DFT results

At the PET-OMat-S (machine-learned potential) level, α-Sr2VO4 (I4/mmm) shows a volume per atom of 14 Å³/atom. As measured, it has a volume of 13.22 Å³/atom (diffraction).
According to r²SCAN+rVV10, RbKZn2P2 (P-3m1) has a volume per atom of 25 Å³/atom.
According to r2SCAN meta-GGA, Pd3Se4 (C2/m) has a volume per atom of 20 Å³/atom.
At the r2SCAN meta-GGA level, Zr3Pd4P2As2 (I-42m) shows a volume per atom of 20 Å³/atom.